According to PBEsol, neutral carbon at an interstitial site (Cᵢ) in monoclinic Al1 Au8 [#12] (27-atom cell) has a largest displacement magnitude among host-lattice atoms of 0.470 Å.

At the r2SCAN+D4 level, the (110) surface plane of monoclinic Ca2 Sr5 [#12] (10.6 Å film) shows a surface energy γ of 0.51 J/m^2.

At the MACE-MPA-0 (machine-learned potential) level, chromium incorporated on the vanadium sublattice (Cr_V) in triclinic Mo2 S4 V1 [#2] (1 in 4) shows a substitution energy of 0.58 eV.

According to r2SCAN, hexagonal Sb2 Ti6 V1 [#189] has a unit cell dimension a of 7.281 Å and a unit-cell parameter c of 3.513 Å.

At the HLE16 level, a neutral missing boron atom (v_B) in tetragonal B4 H16 Li1 Y1 [#111] (44-atom cell) shows a net spin magnetization integrated over the cell of 0.998 Bohr magnetons and a maximum spin magnetic moment on a single atom of 0.559 Bohr magnetons.

At the r2SCAN level, Sn substituting for Pb (next to 5 S and 1 Se) in Pb3S2Se [P4/mmm] (1 in 12) shows a doped-site bond distance d_avg, averaged over the 6 nearest neighbours of 3.031 Å.

According to optB88-vdW, a neutral missing lanthanum atom (v_La) (next to 8 Ge and 8 Pd) in tetragonal As1 Ge3 La2 Pd4 [#99] (30-atom cell) has a density of states within about 0.4 eV of the Fermi energy of 0.535 states/eV per atom.

According to LDA, orthorhombic As1 Ge1 Y2 [#63] has a density of states within about 0.2 eV of the Fermi energy of 0.355 states/eV per atom.

At the TM level, the (110) surface plane of gamma-BeCu (3.8 Å film) shows an E_vac − EF of 4.98 eV.

At the r2SCAN+D3(BJ) level, cadmium incorporated on the zinc sublattice (Cd_Zn) in stannite CuZn₂InS₄ (10% Cd) shows a theoretical largest energy gap near the Fermi level of 1.194 eV and a theoretical energy gap between occupied and unoccupied states of 1.194 eV.

According to PBEsol, tetragonal Pt2 Si2 Zr1 [#129] has a unit cell dimension a of 3.880 Å and a unit-cell parameter c of 10.58 Å.

According to HSE06, rhombohedral Ag1 Pt3 [#166] has a theoretical Eg of 0.00 eV.

According to r2SCAN+SOC, tantalum incorporated on the scandium sublattice (Ta_Sc) in cubic Ga1 Ni1 Pd1 Sc1 [#216] (1 in 8) has a density of states within about 0.4 eV of the Fermi energy of 0.566 states/eV per atom.

According to PBEsol, the (100) surface of La6AgGa [I4/mmm] (13.3 Å film) has a density of states within about 0.2 eV of the Fermi energy of 1.095 states/eV per atom.

At the HSE06 level, the (100) surface plane of orthorhombic Cd1 Hg2 S3 [#44] (12.4 Å film) shows a CBM depth below vacuum of 4.68 eV.

According to r2SCAN, zinc incorporated on the thallium sublattice (Zn_Tl) in cubic F3 Mg1 Tl1 [#221] (1 in 8) has a unit cell dimension a of 4.071 Å, a doped-site bond distance d_avg, averaged over the 12 nearest neighbours of 2.823 Å and a change in average atomic volume of -0.698 %.

At the HSE06 level, the (100) surface plane of tetragonal Ag3 Hf1 [#129] (9.6 Å film) shows an E_vac − EF of 3.60 eV.

According to r2SCAN, a neutral missing oxygen atom (v_O) (next to 3 La and 1 Zr) in orthorhombic La2 O5 Zr1 [#63] (32-atom cell) has an average outward movement of the atoms coordinating the defect site of 0.045 Å and a largest displacement magnitude among host-lattice atoms of 0.096 Å.

According to PBEsol+DMFT, tetragonal In1 Lu2 Ni2 [#127] has a largest long-lived d-shell local moment in the paramagnetic state of 0.053 Bohr magnetons, a maximum instantaneous local moment of a d shell of 0.991 Bohr magnetons and a mass enhancement factor of 1.128.

According to PBEsol, the (100) surface of CuGa2AsTe2 [I-4m2] (4.2 Å film) has an ionization potential (IP) of 4.17 eV.

According to r2SCAN, rhombohedral Ca3 La1 Mg8 [#160] has a density of states within about 0.4 eV of the Fermi energy of 0.684 states/eV per atom.

In the lab, KErTe2 (R-3m) shows a = 4.41, c = 24.27 Å (diffraction). At the PBEsol level, KErTe2 [R-3m] shows a unit cell dimension a of 4.420 Å, a unit-cell parameter c of 24.35 Å, a density ρ of 5.582 g/cc, an average nearest-neighbor distance of 3.166 Å and a minimum distance between any two atoms of 3.061 Å.

According to PET-OMat-S (machine-learned potential), hexagonal Ni2 Rh1 Sc3 Sn3 [#189] has a wavenumber of the lowest-lying optical phonon at the Brillouin zone centre (negative if imaginary) of 93.19 cm⁻¹.

At the r2SCAN+rVV10 level, orthorhombic B1 Ga1 N2 [#38] shows a density ρ of 4.114 g/cc, an average nearest-neighbor distance of 1.557 Å, a unit cell dimension a of 6.240 Å, a b lattice parameter of 8.539 Å, a unit-cell parameter c of 4.934 Å and an average distance between B and its 3 nearest neighbours of 1.488 Å.